compound & symmetry & case & theory & result & experiment \\
\hline
Y3PSbAs & Pmmn, orthorhombic & superlattice, 2/2 stacking & DFT-LDA & calculated band gap Eg 0.0 eV & - \\
HgAsP & I2_12_12_1, orthorhombic & - & PET-OMAD-S (machine-learned potential) & volume 24 Å³/atom & - \\
IrGe & Pnma, orthorhombic & - & r²SCAN & formation energy from the elements -0.4 eV per atom & formation enthalpy = -66.2 kJ/mol (by direct synthesis calorimetry) \\
YNiCuZn & R3m & - & GGA-PBEsol & calculated band gap Eg 0.0 eV & - \\